Calculated properties

HSE06 hybrid DFT predicts that MgCoP2O7 in No. 14 has a calculated band gap of 4.92 eV.
r2SCAN meta-GGA gives CdTiSiO5 in C2/c a calculated band gap of 3.02 eV.
HSE06 hybrid DFT predicts that Ge2N3H in No. 36 has a calculated band gap of 4.56 eV.
r2SCAN meta-GGA gives intermetallic Sr3Al11 in No. 71 a calculated band gap of 0.00 eV.
HSE06 hybrid DFT predicts that the uranium tin chloride USnCl6 in No. 163 has a calculated band gap of 2.61 eV.
HSE06 hybrid DFT gives BiGa(SeO3)3 in No. 19 a calculated band gap of 5.07 eV.
HSE06 hybrid DFT predicts that the calcium tin telluride CaSnTe2 in No. 123 has a calculated band gap of 0.50 eV.
HSE06 hybrid DFT gives the rubidium thallium neptunium sulfide Rb2Tl3NpS6 in No. 12 a calculated band gap of 1.74 eV.
Experimentally, SnI2O6F2 (P21) has a band gap of 4.08 eV. HSE06 hybrid DFT gives SnI2O6F2 in No. 4 a calculated band gap of 4.97 eV.
HSE06 hybrid DFT predicts that Nb3SIBr3Cl3 in No. 156 has a calculated band gap of 1.68 eV.
HSE06 hybrid DFT gives Pd4Pt in R-3m a calculated band gap of 0.00 eV.
HSE06 hybrid DFT predicts that the bismuth chromium selenide BiCrSe3 in No. 11 has a calculated band gap of 0.65 eV.